Simulation summary

DFT (r2SCAN) run on Hf2PdN in Cmcm finished: volume per atom = 15 Å3/atom
DFT (r2SCAN) run on Zn₂Y₂Ge₃ in No. 63 finished: volume per atom = 20 Å3/atom
r2SCAN+rVV10 run on C₅H₉NO₅Rh in No. 2 finished: volume per atom = 9 Å3/atom [measured: volume 9.78 Å³/atom (diffraction)]
DFT (r2SCAN) run on Al₆Sr₅ in No. 187 finished: volume per atom = 29 Å3/atom